First-principles data

Task: estimate the SOGGA result for In3GaP4 [Pmm2].
Answer: mean atomic volume 23.7 A^3/atom

Task: estimate the DFT-HSE06 result for ZrGeO4 [Cmmm, #65] (+1.6% isotropic strain within the (010) plane).
Answer: mean atomic volume 11.4 A^3/atom
Experimentally, unstrained ZrGeO4 (I41/a) has a volume of 10.41 Å³/atom (diffraction).